First-principles data

[PBEsol] TcN (space group Pm-3m), at 6 GPa: cell volume per atom = 10.5 Å³ per atom
[PET-OMat-S+D3(BJ) (machine-learned potential)] Sb2SeTe2 (space group R3m), -1% uniaxial strain along [11-20]: cell volume per atom = 29.8 Å³ per atom; vs experiment: unstrained Sb2SeTe2 (R-3m): volume 30.32 Å³/atom (302 K, diffraction)
[PET-OMAD-S (machine-learned potential)] Ruddlesden-Popper Sr2HfO4 (space group I4/mmm), -1% uniaxial strain along [100]: cell volume per atom = 14.9 Å³ per atom
[PBEsol] CdIn2GeO6 (space group P-6m2): electronic density of states near the Fermi level (within about 0.2 eV) = 0.076 states/eV per atom
[MS2] PbSi5Ge6 (space group P3m1) (remark: doubtful): electronic density of states near the Fermi level (within about 0.4 eV) = 0.112 states/eV per atom
[r²SCAN] Ag3AsO4 (space group P-43n), on the lattice of Ag3PO4: electronic density of states near the Fermi level (within about 0.4 eV) = 0.249 states/eV per atom
[rev-vdW-DF2] InB7N8 (space group Amm2), at 4 GPa: longest N–X distance (X = first-shell neighbor) = 1.570 Å, dilatation ΔV/V = -7.768 %
[r²SCAN] MgCdPb2O4 (space group P4mm): crystal density = 7.714 g/cm^3, mean NN distance = 2.180 Å, lattice parameter a = 4.012 Å, c lattice constant = 8.227 Å, average of the 4 shortest interatomic distances from the Pb site = 2.336 Å
[PBE] wurtzite MgO (space group P63mc), +2% biaxial strain in the (10-10) plane, other dimensions held (remark: without LO-TO splitting): top zone-centre optical mode = 506 cm^-1; vs experiment: unstrained MgO (rocksalt, Fm-3m): highest zone-centre phonon 401 cm⁻¹ (powder, IR absorption)
[PBE] Co4NiSn10 (space group I4/mmm): electronic density of states near the Fermi level (within about 0.4 eV) = 0.465 states/eV per atom
[LDA] ZnSnO2 (space group I4mm): computed VBM–CBM gap = 1.30 eV
[LAK] Ta2Nb2WP5 (space group R-3m): electronic density of states near the Fermi level (within about 0.2 eV) = 0.667 states/eV per atom
[GFN1-xTB (tight binding)] GeSi2C2 (space group R3m), +1.6% biaxial strain in the (0001) plane, other dimensions held: electronic density of states near the Fermi level (within about 0.2 eV) = 0.124 states/eV per atom
[PBEsol] B1 TiC (remark: without LO-TO splitting): top zone-centre optical mode = 539 cm^-1
[PBE] rock-salt PbTe (space group Fm-3m), -1.5% biaxial strain in the (110) plane, other dimensions held (remark: without LO-TO splitting): top zone-centre optical mode = 48 cm^-1; vs experiment: unstrained PbTe (rocksalt, Fm-3m): highest zone-centre phonon 25.81 cm⁻¹ (single crystal, 100 K, inelastic neutron scattering)
[LDA] RuPdAl2 (space group P4/mmm): crystal density = 8.166 g/cm^3, mean NN distance = 2.560 Å, lattice parameter a = 3.011 Å, c lattice constant = 5.865 Å, average of the 14 shortest interatomic distances from the Pd site = 2.787 Å